protactinium cobalt silicide (PaCo$_{2}$Si$_{2}$) (I4/mmm, No. 139) by r2SCAN => total magnetic moment per atom 0.00 μB per atom
lanthanum osmium rhodium silicide (LaOsRh$_{2}$Si$_{2}$) (Cmmm, No. 65) by r2SCAN => total magnetic moment per atom 0.00 μB per atom
Cu2Fe2TeS3 (C2) by r2SCAN => total magnetic moment per atom 0.00 μB per atom
Ca4BiO(BO3)3 (Cm) by r2SCAN => total magnetic moment per atom 0.00 μB per atom
PdRb$_{4}$C$_{16}$Br$_{6}$ (Cm, No. 8) by r²SCAN+rVV10 => total magnetic moment per atom 0.00 μB per atom
ruthenium vanadium silicide (Ru$_{2}$VSi) (Fm-3m, No. 225) by r2SCAN => total magnetic moment per atom 0.00 μB per atom
CsCrBr3 (I4/mcm) by r²SCAN+U+rVV10 => total magnetic moment per atom 0.80 μB per atom
terbium iron silicide (TbFeSi) (P4/nmm, No. 129) by PBE (remark: 4f moments left out) => total magnetic moment per atom 0.00 μB per atom; vs experimental value: saturation moment per atom 1.37 μB (PbFCl type)
Li$_{7}$N$_{2}$Cl (R3m, No. 160) by r2SCAN => total magnetic moment per atom 0.00 μB per atom
potassium silver telluride (K$_{4}$Ag$_{2}$Te$_{3}$) (Cmcm, No. 63) by r2SCAN => total magnetic moment per atom 0.00 μB per atom
BaBe2P2 (I4/mmm) by PBE => total magnetic moment per atom 0.00 μB per atom
cobalt manganese selenide (CoMnSe$_{2}$) (Cm, No. 8) by r2SCAN => total magnetic moment per atom 0.50 μB per atom
Sc$_{3}$Pd$_{2}$CuAl$_{3}$ intermetallic (P-62m, No. 189) by r2SCAN => total magnetic moment per atom 0.00 μB per atom
CuCa$_{2}$O$_{2}$Br$_{2}$ (I4/mmm, No. 139) by PBE => total magnetic moment per atom 0.00 μB per atom
C$_{4}$N$_{2}$Cl$_{6}$ (P2/m, No. 10) by r²SCAN+D4 => total magnetic moment per atom 0.00 μB per atom
SnP$_{2}$S$_{6}$ (R3, No. 146) by optB86b-vdW => total magnetic moment per atom 0.00 μB per atom
BiLa$_{4}$O$_{4}$Br (C2/m, No. 12) by r2SCAN => total magnetic moment per atom 0.00 μB per atom
K4TlI5 (C2221) by PBE => total magnetic moment per atom 0.00 μB per atom
Ag4Al2Si3O10 (Pmm2) by r2SCAN => total magnetic moment per atom 0.00 μB per atom
cadmium aluminum sulfide (CdAl$_{4}$S$_{7}$) (C2, No. 5) by r²SCANh => total magnetic moment per atom 0.00 μB per atom
ThCoAl intermetallic (P-62m, No. 189) by r2SCAN => total magnetic moment per atom 0.00 μB per atom
LaAuGe (P63mc) by r2SCAN => total magnetic moment per atom 0.00 μB per atom
K2PtS (Cmcm) by r2SCAN => total magnetic moment per atom 0.00 μB per atom
Sm5Mg4N7S4 (P4/mmm) by r²SCAN+rVV10 (remark: 4f moments left out) => total magnetic moment per atom 0.00 μB per atom
lutetium zirconium oxide (Lu$_{4}$Zr$_{3}$O$_{12}$) (P-1, No. 2) by r2SCAN => total magnetic moment per atom 0.00 μB per atom
Sr2Mg(BO3)2 (C2/m) by r²SCAN+rVV10 => total magnetic moment per atom 0.00 μB per atom
silver calcium yttrium selenide (AgCa$_{2}$YSe$_{4}$) (I4/mmm, No. 139) by r²SCAN+rVV10 => total magnetic moment per atom 0.00 μB per atom
FeSbO4 (I41md) by PBE0 => total magnetic moment per atom 0.00 μB per atom
lanthanum iridium silicide (La$_{2}$IrSi$_{2}$) (Pbam, No. 55) by PBE => total magnetic moment per atom 0.00 μB per atom
GdO$_{3}$H$_{3}$ (P6$_{3}$/m, No. 176) by r2SCAN => total magnetic moment per atom 0.00 μB per atom; vs experimental value: saturation moment per atom 0.9986 μB (powder, in a saturating field, 2 K, SQUID magnetisation)
LiLuSn intermetallic (F-43m, No. 216) by r2SCAN => total magnetic moment per atom 0.00 μB per atom
cesium hydride (CsH) (P6/mmm, No. 191) by r²SCAN+rVV10 => total magnetic moment per atom 0.00 μB per atom